Simulation summary

Calculations on HfPbRh (Pnma) (on the lattice of HfRhGe) with DFT (r2SCAN) yield a mean distance to the nearest neighbour of 2.602 Å and a mean distance from the Pb site to its 9 nearest neighbours of 2.721 Å. Calculations on In2SnS5 (P1) with DFT (r2SCAN) yield a mean electron mass of 0.30 m_e. Measurements on unstrained CoSn2 (I4/mcm) find a volume of 18.42 Å³/atom (diffraction). Calculations on CoSn2 (I4/mcm) (+1% uniaxial strain along [100]) with DFT (r2SCAN) yield a volume of 18.2 Å³/atom. With hybrid DFT (HSE06), we obtain for AgLaSe3Sr (C2/m) an energy of formation of -1.75 eV/atom.